Within WC, Mg₈NiPt₂ [C2/m] is found to have a computed energy gap of 0.0 eV. A neutral Mg vacancy (next to 1 Au, 5 La, 4 Mg and 2 Ni) in Mg4La2NiAu [Amm2] (32-atom cell, from the pure elements) was studied in vdW-DF3-opt1 (remark: doubtful: it includes the strain energy of another functional's geometry), where its formation energy E_f equals 1.7 eV. Within PET-OMat-S (machine-learned potential), CuRhSe₄ [P2/m] (remark: without LO-TO splitting) is found to have a maximum zone-center phonon frequency (no LO-TO splitting) of 265 cm^-1. A neutral vacancy on the magnesium sublattice in magnesium orthogermanate [Fddd] (28-atom cell, chemical potentials of the pure elements) was studied in r²SCAN, where its formation energy E_f equals 9.3 eV. the FeLaSn₃ (100) surface [I4mm] (thickness t = 9.3 Å) was studied in PBEsol, where its average nearest-neighbor distance ⟨dNN⟩ equals 2.652 Å, its film thickness (nucleus to nucleus) equals 7.521 Å and its shortest interatomic distance d_min equals 2.434 Å. Within LDA, a neutral vacancy on the sulfur sublattice in a sheet of Ga₂STe (simulation box of 48 atoms) (remark: doubtful) is found to have a VBM depth below vacuum of 5.0 eV. the CaMgYZn (110) surface [F4̄3m] (thickness t = 7.8 Å) was studied in LDA, where its average DOS within approximately ±0.2 eV of the Fermi level equals 1.214 states/eV per atom. A 2D sheet of Cl₂F₂La₂Se [R3̄m] (2-layer-thick film) was studied in HISS, where its computed minimum direct band gap equals 4.134 eV and its hole effective mass mh* harmonically averaged over directions equals 0.586 m_e. A neutral Sr vacancy in Sr4TaTi3O12 [Im-3m] (40-atom cell, from the pure elements) was studied in BEEF-vdW (remark: doubtful: it includes the strain energy of another functional's geometry), where its formation energy E_f equals 3.5 eV. AgBi₂Ni [P3̄m1] was studied in LDA, where its lowest ω_opt(Γ) (< 0 if imaginary) equals 86.50 cm^-1. Within PBEsol, a neutral vacancy on the zirconium sublattice in AlGa₂Zr [I4̄m2] (36-atom cell, chemical potentials of the pure elements) is found to have a formation energy E_f of 3.1 eV. Cd₂Mg₂SSe₃ [Cm] was studied in r²SCAN, where its hole effective mass mh* harmonically averaged over directions equals 0.470 m_e. the GeOZr₃ (110) surface [Cmcm] (thickness t = 6.7 Å) was studied in SevenNet-0 (machine-learned potential), where its surface energy per unit area equals 1.4 J m-2. Te substituting for As in Rb2NaAs [P63/mmc] (1 in 8) was studied in mBEEF (remark: doubtful), where its net μ_spin per cell equals 0.250 μ_B and its maximum site-projected spin moment equals 0.011 μ_B. K2Rb3AuO2Te [Pmm2] was studied in OFR2, where its ΔEf equals -1.1 eV per atom. inverse perovskite Ba3PbO [Pm-3m] was studied in vdW-DF, where its longitudinal wave velocity of the polycrystalline aggregate equals 3.381 km s⁻¹, its transverse sound velocity vt of the polycrystalline aggregate equals 2.025 km s⁻¹ and its Debye temperature from elastic constants equals 203.6 K. Within PBEsol, Lu substituting for Mg in rock-salt MgSe [Fm-3m] (1 in 27) (remark: doubtful) is found to have a substitution energy E_sub of -0.6 eV. A neutral Mo vacancy (next to 6 Mo and 2 W) in W5Mo3 [Pmm2] (32-atom cell) was studied in r²SCAN, where its average DOS within approximately ±0.4 eV of the Fermi level equals 0.511 states/eV per atom. the Al₂CY₆ (111) surface [Fm3̄m] (thickness t = 5.5 Å) was studied in PBEsol, where its surface energy per unit area equals 1.1 J m-2. A neutral ruthenium-on-aluminum antisite defect (site 2 of 2) in AlBa₂O₆Ru [R3̄m] (40-atom cell, chemical potentials of the pure elements) was studied in MS0 (remark: not the ground state; doubtful: it includes the strain energy of another functional's geometry), where its formation energy E_f equals 5.2 eV. Within PBEsol, a (110)-oriented film of Co₄Cu (~12 Å thick ({210} of the parent cubic lattice), outermost Co replaced by Ru) is found to have a net magnetic moment μ of 1.3 μB/atom. Within r²SCAN+rVV10+SOC, Ag substituting for Nb in Nb3Te4 [P63/m] (1 in 12) (remark: doubtful: it includes the strain energy of another functional's geometry) is found to have a substitution energy E_sub of 1.8 eV. the CuInY (101̄0) surface [P6̄2m] (thickness t = 6.4 Å) was studied in HISS, where its electron work function equals 3.3 eV. Within r²SCAN+rVV10+SOC, the (100) surface of BaAg3Sn [I4mm] (5.0 Å film) is found to have an electron work function of 3.3 eV. Within r²SCAN+rVV10, rhombohedral bismuth iron oxide is found to have a computed maximum bandgap in the neighbourhood of the Fermi energy of 1.901 eV and a computed gap between the highest occupied and lowest unoccupied levels of 1.901 eV. Within r²SCAN, the (100) surface of Y4CSn2 [I4/mmm] (11.8 Å film) is found to have a surface energy per unit area of 1.2 J m-2. CsPrTe₃Zn [Cmcm] was studied in PBEsol, where its average DOS within approximately ±0.4 eV of the Fermi level equals 0.942 states/eV per atom, its spin polarization P close to the Fermi level equals 99.91 % and its maximum site-projected spin moment equals 2.086 μ_B. A gallium dopant on a nickel site (site 2 of 5) in Co₂Fe₄Ni₉Pt [Pmmm] (doped with 5.56% gallium) was studied in r²SCAN+rVV10, where its average DOS within approximately ±0.4 eV of the Fermi level equals 0.543 states/eV per atom, its spin polarization P close to the Fermi level equals -47.19 %, its net μ_spin per cell equals 44.15 μ_B and its maximum site-projected spin moment equals 3.217 μ_B. Within rev-vdW-DF2, Na2LiCoH6 [P-3m1] is found to have a computed energy gap of 1.8 eV. the Cu₄RuY₅ (101) surface [P4/mmm] (thickness t = 10.0 Å) was studied in BEEF-vdW (remark: doubtful: it includes the strain energy of another functional's geometry), where its surface energy per unit area equals 1.5 J m-2. Within r²SCAN, the (100) surface of Sr2CuGaO3S [P4/nmm] (7.7 Å film) is found to have a computed energy gap of 0.4 eV. Measurements on bulk Sr2CuGaO3S (P4/nmm) find a band gap of 2.43 eV (powder, diffuse reflectance). Ge₇SiSn₆ [R3m] was studied in PBEsol, where its elastic stiffness c33 equals 104.8 GPa, its elastic stiffness c44 equals 27.12 GPa, its νH equals 0.264 and its hardness (Vickers, empirical estimate) equals 4.566 GPa.